Calculated properties

## Zn4SSe3 (Cm), biaxial ε∥ = -1.5%, (001) plane
TASK results
calculated minimum direct energy gap: 2.998 eV

## KSe (Immm)
hybrid DFT (HSE06) results
calculated minimum direct energy gap: 2.272 eV

## InAcS2 (P21/m)
hybrid DFT (HSE06) results
calculated minimum direct energy gap: 2.174 eV

## NbIn3O4 (Imm2)
hybrid DFT (HSE06) results
calculated minimum direct energy gap: 2.474 eV

## B2PAs (Pmc21)
rSCAN results
calculated minimum direct energy gap: 1.296 eV

## rhombohedral Se (R-3), external pressure of 6 GPa
rVV10 results
calculated minimum direct energy gap: 0.672 eV
observed: Se (P3221) at ambient pressure: smallest direct gap 1.95 eV (at an unstated temperature)

## ZrBaF6 (Fm-3m), keeping the SrZrF6 lattice
evGW0@r2SCAN results
calculated minimum direct energy gap: 11.20 eV

## scheelite-type MoCaO4 (I41/a)
DD-RSH-CAM results
calculated minimum direct energy gap: 6.468 eV
observed: band gap 4.5 eV (tetragonal scheelite, single crystal, optical absorption)

## AuLaNaAs (F-43m)
WC results
calculated minimum direct energy gap: 0.628 eV

## HfPtSi (F-43m), at 5 GPa
RS-DDH results
calculated minimum direct energy gap: 2.546 eV

## Mg2GeO4 (Fd-3m), external pressure of 3 GPa
HSE06@PBE results
calculated minimum direct energy gap: 5.270 eV
observed: Mg2GeO4 (spinel, Fd-3m): optical gap 5.1 eV (film, spectroscopic ellipsometry)

## SnSi7 (Cm), biaxial ε∥ = +1.6%, (001) plane
B3PW91 results
calculated minimum direct energy gap: 1.570 eV